DFT results

compound & space group & case & functional & remark & result & measured \\
\hline
CsTlCu$_{2}$Br$_{3}$Cl & P1, triclinic & - & hybrid DFT (HSE06) & doubtful: it relaxed to a cell whose proportions differ from the given one's by over 8% & highest zone-centre vibration of the computed cell 361.4 cm⁻¹; energy of mixing from CsTlCu2Cl4 and CsTlCu2Br4 in the I222 structure -0.994 meV/atom & - \\
NaHSe & Cc, monoclinic & - & DFT (PBEsol) & - & highest zone-centre vibration of the computed cell 2285 cm⁻¹ & - \\
NaMnSb & P4/nmm, tetragonal & -1.5% uniaxial strain along [100] & DFT (PBEsol) & - & highest zone-centre vibration of the computed cell 204.5 cm⁻¹; largest spin moment on one atom 3.876 μB; energy relative to the unstrained cell 0.873 meV/atom; uniaxial stress, positive in tension -0.746 GPa & unstrained NaMnSb (P4/nmm): ordered moment = 4.08 μB (powder, for Mn, 24 K, neutron diffraction) \\
SrIrGe$_{3}$ & Fmm2, orthorhombic & - & PET-OMAD-S (machine-learned potential) & - & highest zone-centre vibration of the computed cell 259.8 cm⁻¹ & - \\
AcCuF$_{6}$ & C2/m, monoclinic & at 5 GPa & SevenNet-0 (machine-learned potential) & - & highest zone-centre vibration of the computed cell 546.6 cm⁻¹ & - \\
NaSr$_{2}$AcTeSe$_{3}$ & Pm, monoclinic & - & DFT (r2SCAN) & - & highest zone-centre vibration of the computed cell 168.0 cm⁻¹; energy of mixing from NaSr2AcTe4 and NaSr2AcSe4 in the P2/m structure 3.985 meV/atom & - \\
ScNi3B2 & P6/mmm & - & MACE-MPA-0 (machine-learned potential) & - & highest zone-centre vibration of the computed cell 667.3 cm⁻¹ & - \\
triclinic Rb2 S1 Sb2 Se2 Te1 & P1, triclinic & - & DFT (r2SCAN) & - & highest zone-centre vibration of the computed cell 327.2 cm⁻¹ & - \\
BaAgO$_{4}$ & P-1, triclinic & - & DFT (r2SCAN) & - & highest zone-centre vibration of the computed cell 1213 cm⁻¹ & - \\
Rb$_{3}$I$_{2}$Cl & Cmcm, orthorhombic & - & hybrid DFT (HSE06) & - & highest zone-centre vibration of the computed cell 99.79 cm⁻¹; energy of mixing from RbI and RbCl in the P63/mmc structure 19.76 meV/atom & - \\
Cd$_{3}$Te$_{2}$Se & Cm, monoclinic & - & PET-OMat-S (machine-learned potential) & - & highest zone-centre vibration of the computed cell 164.9 cm⁻¹; energy of mixing from CdSe and CdTe in the R3m structure 10.82 meV/atom & - \\
ordered Zn$_{0.5}$Cd$_{0.5}$S & Pmc2$_{1}$, orthorhombic & - & DFT (r2SCAN) & - & highest zone-centre vibration of the computed cell 324.0 cm⁻¹; energy of mixing from CdS and ZnS in the P63mc structure 11.55 meV/atom & - \\
Si9Ge3N16 & P1 & - & DFT (r2SCAN) & - & highest zone-centre vibration of the computed cell 1033 cm⁻¹; energy of mixing from Si3N4 and Ge3N4 in the P31c structure 3.992 meV/atom & - \\
ordered Hg$_{0.25}$Mg$_{0.75}$Te & P-43m, cubic & - & DFT (PBEsol) & - & highest zone-centre vibration of the computed cell 263.5 cm⁻¹ & - \\
SbGa$_{3}$Se$_{4}$S$_{2}$ & Cm, monoclinic & - & hybrid DFT (HSE06) & - & highest zone-centre vibration of the computed cell 346.5 cm⁻¹ & - \\
Ir2SeSF2 & Pm & - & r2SCAN+D3(BJ) & - & highest zone-centre vibration of the computed cell 448.8 cm⁻¹; energy of mixing from IrSF and IrSeF in the R3m structure 0.120 meV/atom & - \\
Cd$_{8}$S$_{2}$Te$_{5}$Se & P1, triclinic & - & DFT (PBEsol) & - & highest zone-centre vibration of the computed cell 263.9 cm⁻¹; energy of mixing from Cd4SSe3 and Cd4STe3 in the Pmn21 structure 2.699 meV/atom; hole mass (harmonic mean over directions) 0.201 m_e & - \\
Lu$_{2}$Si$_{2}$O$_{7}$ & C2/m, monoclinic & - & DFT (PBEsol) & - & highest zone-centre vibration of the computed cell 1080 cm⁻¹ & - \\
GaAs & C2/m & - & PET-OMAD-S (machine-learned potential) & - & highest zone-centre vibration of the computed cell 262.4 cm⁻¹ & - \\
Na$_{2}$YAgI$_{2}$Br$_{4}$ & P1, triclinic & - & SOGGA & - & highest zone-centre vibration of the computed cell 203.4 cm⁻¹ & - \\
RbFeSe$_{2}$ & C2/c, monoclinic & -0.8% biaxial strain in the (010) plane & DFT (r2SCAN) & - & highest zone-centre vibration of the computed cell 304.6 cm⁻¹; largest spin moment on one atom 3.412 μB; energy relative to the unstrained cell 0.589 meV/atom; mean in-plane stress, positive in tension -0.398 GPa & unstrained RbFeSe2 (C2/c): ordered moment = 2.66 μB (powder, for Fe, neutron diffraction) \\
Zr$_{2}$TiS$_{3}$H$_{3}$Br$_{3}$ & Cm, monoclinic & - & HSE06+D3 & - & highest zone-centre vibration of the computed cell 1367 cm⁻¹; energy of mixing from ZrSHBr and TiSHBr in the R3m structure 13.60 meV/atom & - \\
Ti$_{3}$Fe$_{3}$Ir$_{3}$In$_{2}$Ga & Imm2, orthorhombic & - & DFT (r2SCAN) & - & highest zone-centre vibration of the computed cell 294.0 cm⁻¹; energy of mixing from TiFeIrGa and TiFeIrIn in the F-43m structure 7.832 meV/atom & - \\
HfCl$_{2}$I$_{2}$ & P2/c, monoclinic & - & HSE06+D3 & - & highest zone-centre vibration of the computed cell 295.1 cm⁻¹ & - \\